DFT results

| formula | symmetry | case | method | remark | formation energy [eV per atom] | measured |
|---|---|---|---|---|---|---|
| orthorhombic MoPtPd | Imm2 | - | MS-B86bl | doubtful: it includes the strain energy of another functional's geometry | -0.3 | - |
| cubic Ba2FeRuO6 | Fm-3m | - | OFR2 | doubtful: it includes the strain energy of another functional's geometry | -2.0 | - |
| LiCu2Pd2In | Imm2 | 1 + 1 superlattice | r²SCAN | - | -0.3 | - |
| tetragonal ordered BaTa0.5Nb0.5O3 | P4/mmm | superlattice period 1 + 1 | BEEF-vdW | - | -2.9 | - |
| hexagonal BaSi2 | P6/mmm | - | LDA | - | -0.4 | BaSi2 (Pnma): formation enthalpy -140 kJ/mol (powder, Knudsen effusion vapour pressures) |
| orthorhombic ordered ScZr1.5Ti1.5P2 | Pmn21 | superlattice period 2 + 2 | LDA | doubtful: it includes the strain energy of another functional's geometry | -1.1 | - |
| MgSiAsP | I212121 | 1 + 1 superlattice | r2SCAN+D4 | - | -0.5 | - |
| monoclinic ordered In0.5Ga0.25Al0.25Sb0.5As0.5 | Cm | superlattice period 2 + 2 | LDA | - | -0.2 | - |
| Hf2Ir3Ni3 | Pmmm | - | BLYP | doubtful: it includes the strain energy of another functional's geometry | -0.6 | - |
| La2AgAuIn6 | P4mm | 1 + 1 superlattice | HSE | - | -0.5 | - |
| tetragonal BaSr2Mg | P4mm | - | MACE-MPA-0 (machine-learned potential) | - | 0.0 | - |
| tetragonal Th2CuAgP2O2 | P-4m2 | - | HSE | doubtful: it includes the strain energy of another functional's geometry | -2.1 | - |
| tetragonal VZnCd2 | P4/mmm | - | vdW-DF-C09 | doubtful: it includes the strain energy of another functional's geometry | 0.1 | - |
| tetragonal Zr2PtCo3Ge4 | P-4m2 | - | MACE-MPA-0 (machine-learned potential) | - | -0.5 | - |
| Mg2Y3Al | P-3m1 | - | HSE | doubtful: it includes the strain energy of another functional's geometry | -0.3 | - |
| XA-type Fe2NiAl | - | - | TPSS | - | -0.3 | - |
| cubic YLa3O | Pm-3m | - | GGA-PBEsol | - | -1.2 | - |
| rhombohedral ordered Zn0.5Cd0.5TiO3 | R3 | superlattice period 1 + 1 | r²SCAN | - | -2.6 | - |
| LuHfMnNi2 | Pmmm | 1 + 1 superlattice | PET-OMat-S (machine-learned potential) | - | -0.3 | - |
| orthorhombic CuAsSe | Pnma | - | LAK | doubtful: it includes the strain energy of another functional's geometry | -0.2 | - |
| trigonal ZrScAl | P3m1 | superlattice period 2 + 2 | LDA | - | -0.4 | - |
| HfFeIrAl | F-43m | - | HSE | - | -0.7 | - |
| monoclinic TlRbLi2TeSe | Pm | superlattice period 4 + 4 | r2SCAN-L | doubtful: it includes the strain energy of another functional's geometry | -1.0 | - |
| orthorhombic Pt10CdIn | Cmmm | superlattice period 2 + 2 | GGA-PBEsol | - | -0.2 | - |